DFT results

| formula | space group | case | functional | remark | result | expt. |
|---|---|---|---|---|---|---|
| SnSi5C3Ge3 | Pmm2 | neutral Sn-on-Si antisite defect (site 4 of 5), 48-atom cell, from the pure elements | r2SCAN | - | formation enthalpy 0.69 eV | - |
| K3CrO8 | I-42m | Ba substituting for K (12-fold site), 1 in 6 | PBEsol+SOC | - | net μ_spin per cell 2.994 Bohr magnetons; max. atomic spin moment ms 1.510 Bohr magnetons; maximum absolute m_orb over all atomic sites 0.041 Bohr magnetons | - |
| magnesium indium selenide | I-4 | Te replacing Se, 1 in 20 | LAK | doubtful: it includes the strain energy of another functional's geometry | substitution energy 0.64 eV | - |
| intermetallic CaLa2Pt2 | P4/mbm | neutral vacancy on the La sublattice, 30-atom cell | r2SCAN | - | electronic DOS in a window of about ±0.4 eV centered on the Fermi energy 0.705 states/eV per atom | - |
| intermetallic MoMnFeGa | F-43m | (110) slab, 4.1 Å film | MACE-MPA-0 (machine-learned potential) | - | specific surface energy 1.91 J m⁻² | - |
| copper silicide Cu3Si2 | R-3m | neutral vacancy on the Si sublattice, 35-atom cell, Si-rich | HSE06 | doubtful: it includes the strain energy of another functional's geometry | formation enthalpy -0.12 eV | - |
| La2Pt6Pd2P | Cm | neutral La interstitial, 33-atom cell | HSEsol | - | electronic DOS in a window of about ±0.4 eV centered on the Fermi energy 0.337 states/eV per atom | - |
| potassium titanium tantalum oxide K3TiTa2O9 | P-3m1 | neutral vacancy on the O sublattice (next to 2 Ta), 30-atom cell | r2SCAN | - | electronic DOS in a window of about ±0.4 eV centered on the Fermi energy 0.000 states/eV per atom | - |
| AgGe2As3 | Cc | - | MACE-MPA-0 (machine-learned potential) | - | lowest Γ-point phonon frequency excluding acoustic modes (imaginary reported as negative) 32.08 cm-1 | - |
| V2CGe | R3m | (11-20) slab, 4.4 Å film | PBEsol | - | electronic DOS in a window of about ±0.2 eV centered on the Fermi energy 0.985 states/eV per atom | - |
| CsRbNa2Cd2O4 | C2 | - | SevenNet-0 (machine-learned potential) | - | mean atomic volume 19.4 Å³/atom | - |
| Mg2LaAs2 | - | (10-11) film, about 10 Å thick (on the ordered crystal's own axes) | r2SCAN-L | - | electronic DOS in a window of about ±0.2 eV centered on the Fermi energy 0.479 states/eV per atom | - |
| intermetallic Ba2CuZn | Amm2 | - | v2-sregTM | - | electronic DOS in a window of about ±0.2 eV centered on the Fermi energy 0.856 states/eV per atom; mean magnitude of the group velocity on the Fermi surface 3.246 10⁵ m/s | - |
| Ca3PBr3 | Pm-3m | - | HSE06 | - | longitudinal wave velocity of the polycrystalline aggregate 4.777 km/s; transverse acoustic velocity vT in polycrystalline form 2.833 km/s; Debye temperature from elastic wave velocities 303.7 K | - |
| TlInAl2Po4 | I422 | - | HSE06 | doubtful: the cell and its end members may not have kept one structure | energy relative to the composition-weighted average of TlAlPo2 and InAlPo2 in their I4/mcm forms 1.330 meV atom⁻¹ | - |
| Si2CGe | Pmm2 | B replacing Si (site 6 of 6), 1 in 24 | r2SCAN | - | substitution energy -0.78 eV | - |
| yttrium orthotantalate | I41md | - | rMS-RPBEl | - | computed Eg (direct) 3.833 eV | YTaO4 (C2/c): optical gap 5.0 eV (single crystal, absorption edge from Tauc plots of polarized transmittance) |
| intermetallic Mg3Zr4 | - | (101)-oriented film, about 9 Å thick ({771} on the underlying cubic axes), with Li for the outermost Mg | HSE06 | - | computed band-gap energy 0.00 eV | - |
| InSnBr3 | R-3 | (10-10) surface, 4.5 Å film | HSE06 | - | computed Eg (direct) 3.658 eV | - |
| indium fluoride In2F3 | C2/m | - | PET-MAD-S 1.6 (machine-learned potential) | without LO-TO splitting | highest Γ-point phonon frequency 390 cm-1 | - |
| intermetallic Mg4CuGa | I422 | Cd replacing Mg, 1 in 16 | TM | - | electronic DOS in a window of about ±0.4 eV centered on the Fermi energy 0.376 states/eV per atom | - |
| titanium(II) bromide | - | vanadium replacing Ti in a sheet, 25% V | TASK | doubtful: the cells may be in different spin or electronic states, so their differences needn't come from the stated change | VBM depth below vacuum 4.00 eV | - |
| titanium ruthenium silicide Ti2RuSi2 | P4/mbm | (100) slab, 9.2 Å film | HSE06 | - | electronic DOS in a window of about ±0.2 eV centered on the Fermi energy 0.418 states/eV per atom | - |
| Sr3SeTe2 | P-3m1 | - | LDA | - | hole effective mass (harmonic mean over directions) 0.358 mₑ | - |
| barium palladium oxide BaPdO3 | C2/m | (100) slab, 9.7 Å film | SOGGA | - | computed Eg (direct) 1.804 eV | - |
| ordered Nb2In0.5Ga0.5B | P-6m2 | Ge replacing Ga, 1 in 4 | r2SCAN | - | electronic DOS in a window of about ±0.4 eV centered on the Fermi energy 0.333 states/eV per atom | - |
| ZrInSeS | R3m | - | PET-OMat-S (machine-learned potential) | - | elastic stiffness constant C44 6.77 GPa; νH 0.278; longitudinal wave velocity of the polycrystalline aggregate 3.051 km/s; transverse acoustic velocity vT in polycrystalline form 1.691 km/s; Debye temperature from elastic wave velocities 193.2 K | - |
| L12 Pt3In | Pm-3m | Y substituting for In, 1 in 8 | PBEsol | doubtful | substitution energy -2.46 eV | - |
| intermetallic LaScPd2Ga2 | P-3m1 | (10-10) slab, 15.4 Å film | HSE06 | - | computed band-gap energy 0.00 eV | - |
| Sb6Se2Te7 | P1 | Bi substituting for Sb (site 6 of 6), 1 in 12 | rVV10 | - | length of lattice vector a 4.339 Å; unit-cell parameter b 10.44 Å; c-axis length 11.49 Å; mean dopant–neighbour distance over the 6 closest atoms 3.170 Å; relative change in volume per atom 0.500 % | - |
| Sn4GeSe5 | I4 | (110) surface, 13.1 Å film | PBEsol | - | average nearest-neighbor distance 2.724 Å; vertical distance between the film's topmost and bottommost nuclei 11.44 Å; minimum nearest-neighbour distance 2.571 Å | - |
| neodymium thallium selenide NdTlSe2 | R-3m | - | MS0 | not the ground state; doubtful: the cell isn't fully relaxed | max. atomic spin moment ms 2.582 Bohr magnetons | - |